Computed values

Rb2BrCl5 (R-3m), (11-20) surface
functional: r2SCAN+rVV10
surface energy: 0.19 J/m^2

Sc3TiCo4 (Im-3m)
functional: r2SCAN, quasi-harmonic to first order
r2SCAN-calculated average linear thermal expansivity at T = 300 K: 10.1 ppm/K
average linear thermal expansion coefficient from 300 to 1000 K calculated with r2SCAN: 10.8 ppm/K
mode-averaged Grüneisen parameter at 300 K calculated with the r²SCAN functional: 1.29
isochoric temperature derivative of pressure at 300 K from r2SCAN: 3.34 MPa/K

MgSc2S4 thiospinel
functional: DFT-r2SCAN
density ρ: 2.66 g/cm3
formation energy with respect to competing phases: -14 meV/atom
cohesive energy per atom: 5.15 eV atom⁻¹

K2PdP2 (Cmcm), (0 2 1) surface
functional: r2SCAN+rVV10
surface energy: 0.39 J/m^2

FeTe (I-4m2)
functional: DFT-HSE06
calculated direct gap E_g^dir: 2.48 eV

Pb4Ti3GeO12 (I4mm)
functional: DFT-r2SCAN
net magnetic moment μ: 0.00 μB per atom

LaZnO (R-3m)
functional: DFT-r2SCAN
E_form: -2.09 eV atom⁻¹

MnCO3 (P2/c)
functional: r2SCAN+U
E_form: -1.82 eV atom⁻¹
measured: MnCO3 (R-3c): formation enthalpy -895 kJ/mol (298 K)

BaCaMgWN4 (P-1), temperature: 300
functional: Boltzmann equation in PET-OMat, on a structure that the potential relaxed and DFT didn't
coherence fraction κ_C/κ_L at 300 K (MLIP, BTE): 23.93 %
relative contribution of four-phonon processes to the scattering of heat-carrying modes at 300 K, from the Boltzmann transport equation with a machine-learned potential: 7.9 %
thermal-conductivity-weighted median phonon mean free path at 300 K from the BTE with a machine-learning interatomic potential: 11.2 nm
κ_L along a at 300 K (MLIP, BTE): 1.42 W/(m·K)
BTE-calculated LTC along the b axis at 300 K using a machine-learning force field (MLFF): 1.72 W/(m·K)
κ_L along c at 300 K (MLIP-BTE): 1.68 W/(m·K)

Mo4RuAl6B4 (Immm)
functional: DFT-r2SCAN
net magnetic moment μ: 0.00 μB per atom

rhombohedral Al4C3
functional: G0W0 from r2SCAN, with spin-orbit coupling where it matters, averaged at 300 K, over all directions
⟨m_e*⟩ (G₀W₀): 0.37 m0

rutile GeO2 (P42/mnm), temperature: 300, grain: 5
functional: Boltzmann equation in r2SCAN
BTE-calculated mean phonon thermal conductivity κ_ph at 300 K using the r²SCAN functional: 46.77 W/(m·K)
κ_lat along the lowest-conductivity axis (T = 300 K, BTE, r²SCAN): 39.05 W/(m·K)
lattice thermal conductivity anisotropy ratio κ_max/κ_min at 300 K (BTE, r2SCAN): 1.59
⟨Γ/ω⟩ (phonon BTE, r2SCAN, 300 K): 0.86 %
relative coherence contribution to the lattice thermal conductivity at 300 K (BTE, r2SCAN): 0.56 %
average lattice thermal conductivity at 300 K for a grain size of 5 nm (BTE, r2SCAN): 6.74 W/(m·K)
measured: GeO2 (P42/mnm): thermal conductivity 52.9 W/(m K) (film, 1100 nm, along c, 300 K, time-domain thermoreflectance)